{"formula": "Au2 In4 Yb1", "sg": "P21/m, No. 11", "xc": "r²SCAN+rVV10", "B_0 [GPa]": 78}
{"formula": "fluorite CaF2", "experiment": "bulk modulus = 84 GPa", "xc": "r²SCAN+rVV10", "B_0 [GPa]": 93}
{"formula": "Ga1 Si1 Ta4", "sg": "P4/mcc, No. 124", "xc": "DFT (r2SCAN)", "B_0 [GPa]": 214}
{"formula": "Al1 La5 Te4", "sg": "I4/m, No. 87", "xc": "r²SCAN+rVV10", "B_0 [GPa]": 56}
{"formula": "BiSb3Te6", "sg": "Pmc21", "experiment": "BiSb3Te6 (alloy, R-3m): bulk modulus = 39 GPa (ultrasonic pulse-echo)", "xc": "r²SCAN+rVV10", "B_0 [GPa]": 24}
{"formula": "Mg2 O3 Zn1", "sg": "Cmc21, No. 36", "xc": "r²SCAN+rVV10", "B_0 [GPa]": 135}
{"formula": "ZrTi2VC4", "sg": "Cmmm", "xc": "DFT (r2SCAN)", "B_0 [GPa]": 265}
{"formula": "Sc5SbTe5", "sg": "C2/m", "xc": "r²SCAN+rVV10", "B_0 [GPa]": 58}